Simulation summary

crystal; space group; method; result; measured
Hg₃Se₄Tl₂; No. 60; HSE06; calculated least direct gap 1.57 eV; Hg3Se4Tl2 (C2/c): optical gap 1.57 eV (at an unstated temperature)
Cu2AlBS4; I-4; HSE06; "calculated least direct gap 3.02 eV; density 3.72 g/cm³; energy above competing phases 12 meV/atom"; -
O₆Pt₂Th; No. 11; HSE06; calculated least direct gap 2.94 eV; -
AsPSnZn; No. 24; r2SCANh; "calculated least direct gap 1.27 eV; density 5.06 g/cm³; energy above competing phases 5 meV/atom"; -